When Rb2USe3 (C2/m, #12) is calculated with DFT-HSE06, the calculated band gap is 2.4 eV.
We ran DFT-HSE06 on Na<sub>2</sub>CdInO<sub>4</sub> (P2/m, #10) and found that its calculated band gap is 0.0 eV.
We ran DFT-HSE06 on Li<sub>2</sub>ZnRhF<sub>8</sub> (Cmmm, #65) and found that its calculated band gap is 2.2 eV.
When Ca6RhAu5 (Immm) is calculated with DFT-r2SCAN, the calculated band gap is 0.0 eV.
When Rb2VS3 (Cmcm) is calculated with DFT-HSE06, the calculated band gap is 2.0 eV.
We ran r2SCAN+rVV10 on CaLaAuTe3 (Cmcm) and found that its calculated band gap is 1.0 eV.
We ran DFT-r2SCAN on Gd<sub>4</sub>RhIn (F-43m, #216) and found that its calculated band gap is 0.0 eV.
When Ba<sub>2</sub>AgAuBi<sub>2</sub> (P-6m2, #187) is calculated with DFT-HSE06, the calculated band gap is 0.0 eV.
When SrAgSF (P4/nmm, #129) is calculated with DFT-HSE06, the calculated band gap is 2.3 eV.
When FeIr2Al3 (P4/mmm) is calculated with DFT-r2SCAN, the calculated band gap is 0.0 eV.
We ran DFT-r2SCAN on Ba<sub>2</sub>Mg<sub>3</sub>Zn<sub>6</sub> (Cmmm, #65) and found that its calculated band gap is 0.0 eV.
When gamma-Na<sub>2</sub>BeF<sub>4</sub> (Pnma, #62) is calculated with DFT-HSE06, the calculated band gap is 9.1 eV.
We ran DFT-HSE06 on BaHf(PO<sub>4</sub>)<sub>2</sub> (P-3, #147) and found that its calculated band gap is 6.9 eV.
We ran DFT-HSE06 on Sr<sub>2</sub>Sb<sub>2</sub>O<sub>2</sub>Te<sub>3</sub> (C2/m, #12) and found that its calculated band gap is 0.6 eV.
When ThPa<sub>4</sub>O<sub>10</sub> (R-3m, #166) is calculated with DFT-HSE06, the calculated band gap is 1.2 eV.
When Hg<sub>3</sub>GeTe<sub>2</sub>F<sub>6</sub> (P-3m1, #164) is calculated with r2SCAN+rVV10, the calculated band gap is 2.8 eV.
We ran DFT-HSE06 on NaYbSe2 (P63/mmc) and found that its calculated band gap is 1.5 eV. In the lab, NaYbSe2 (R-3m) shows a band gap of 1.9 eV (optical absorption).
We ran DFT-HSE06 on Sc2Se (Pnma) and found that its calculated band gap is 0.0 eV.
We ran DFT-HSE06 on Zn3P6N12Cl (R3m) and found that its calculated band gap is 0.0 eV.
When Fe<sub>2</sub>Pd<sub>9</sub>Sn (P4/mmm, #123) is calculated with DFT-HSE06, the calculated band gap is 0.0 eV.
We ran DFT-HSE06 on BaAgAuF6 (C2) and found that its calculated band gap is 1.9 eV.
We ran DFT-HSE06 on LaBiGeO5 (Pbca, #61) and found that its calculated band gap is 4.8 eV.
When BaZnSbF7 (P21/c) is calculated with DFT-HSE06, the calculated band gap is 5.9 eV.
We ran r2SCAN+rVV10 on C<sub>9</sub>H<sub>6</sub>N<sub>2</sub>O<sub>3</sub> (P2<sub>1</sub>/c, #14) and found that its calculated band gap is 2.0 eV.
When Sn<sub>2</sub>SbTe<sub>4</sub> (Cmmm, #65) is calculated with r2SCAN+rVV10, the calculated band gap is 0.0 eV.
When BaGaF<sub>6</sub> (R-3m, #166) is calculated with DFT-HSE06, the calculated band gap is 0.0 eV.
When Cs<sub>2</sub>LiBaBr<sub>5</sub> (Cmc2<sub>1</sub>, #36) is calculated with DFT-HSE06, the calculated band gap is 5.5 eV.
We ran DFT-HSE06 on Rb<sub>3</sub>P<sub>2</sub>Cl<sub>9</sub> (P-3m1, #164) and found that its calculated band gap is 2.5 eV.
When CuAuSn<sub>2</sub>Se<sub>4</sub> (Fmm2, #42) is calculated with DFT-HSE06, the calculated band gap is 0.0 eV.
We ran DFT-r2SCAN on Y<sub>6</sub>RhO<sub>12</sub> (R-3, #148) and found that its calculated band gap is 0.7 eV.
When AmTi2O6 (C2/m) is calculated with DFT-HSE06, the calculated band gap is 2.7 eV.
We ran DFT-HSE06 on LaAcS<sub>4</sub> (Cm, #8) and found that its calculated band gap is 3.0 eV.